Computed values

compound, symmetry, case, theory, remark, result, observed
CoPtNi2, I4/mmm, -, optB88-vdW, -, N(E) within ~0.4 eV of EF 1.392 states/eV per atom; spin polarization near the Fermi level -54.81 %; largest atomic spin magnetic moment 1.739 Bohr magnetons, -
silver chloride, No. 160, "Cd-for-Ag substitution (Cd_{Ag}) (site 1 of 4), 1 in 16", GGA-PBEsol, -, length of lattice vector a 4.184 angstrom; cell parameter along the c axis 40.72 angstrom; avg. dopant–NN distance (4 neighbors) 2.561 angstrom; relative change in mean atomic volume 0.918 %, -
Ga2Al2P3As, P1, "neutral Ga-on-P antisite (site 6 of 6), 32-atom cell, from the pure elements", MACE-MPA-0 (machine-learned potential), -, energy of formation 2.37 eV, -
A15 Ta3Sn, -, "Lu-for-Sn substitution (Lu_{Sn}), 1 in 8", r²SCAN, -, N(E) within ~0.4 eV of EF 0.878 states/eV per atom, -
InGaAlP3, Pm, -, vdW-DF3-opt1, -, calculated largest energy gap near the Fermi level 1.344 eV; calculated E_LUMO − E_HOMO 1.344 eV, -
ThIrSi3, I4mm, under -2% of biaxial strain in the (001) plane (on the ordered crystal's own axes), GGA-PBEsol, -, length of lattice vector a 4.152 angstrom; cell parameter along the c axis 9.839 angstrom, -
(110)-oriented AgInSn surface, No. 216, 9.3 Å film, r²SCAN, doubtful, work function 4.26 eV, -
SrRhPdP2, No. 119, "In-for-Pd substitution (In_{Pd}), 1 in 5", r²SCAN, -, length of lattice vector a 4.216 angstrom; cell parameter along the c axis 9.948 angstrom; avg. dopant–NN distance (4 neighbors) 2.597 angstrom; relative change in mean atomic volume 3.716 %, -
Na2ScO6I, No. 148, -, MACE-MPA-0 (machine-learned potential), -, Voigt–Reuss–Hill shear modulus 55.15 GPa; Young's modulus (Voigt–Reuss–Hill average) 139.8 GPa; elastic constant C11 195.9 GPa; elastic constant C12 59.25 GPa; elastic constant C13 54.12 GPa; elastic constant C33 175.4 GPa, -
(11-20)-oriented SnGe3Se3Te surface, No. 160, 4.0 Å film, GGA-PBEsol, -, ionization energy 4.80 eV, -
CrAlSe3, No. 36, "neutral missing Al atom (v_{Al}), 30-atom cell", r2SCAN+rVV10, doubtful, net spin magnetization integrated over the cell 15 Bohr magnetons; largest atomic spin magnetic moment 3.045 Bohr magnetons, -
germanium diarsenide, No. 55, "2D sheet, 2 layers", HSEsol, -, calculated bandgap 1.33 eV, bulk GeAs2 (Pbam): band gap 1.06 eV
CdSiAsP, No. 24, -, r²SCAN, -, ε(0) 12.9, -
(110)-oriented zirconium monogermanide surface, No. 62, 6.8 Å film, r2SCAN+D3(BJ), -, work function 3.63 eV, -
(100)-oriented ZrIrP surface, No. 62, 13.0 Å film, HISS, -, work function 4.59 eV, -
La2Ga2Sn, No. 127, "neutral antisite La on the Ga sublattice (La_{Ga}), 30-atom cell", r²SCAN, doubtful: the result may have an error that comes from the set-up or the analysis, "avg. 1NN radial relaxation around the defect (+ outward, − inward) -0.134 angstrom", -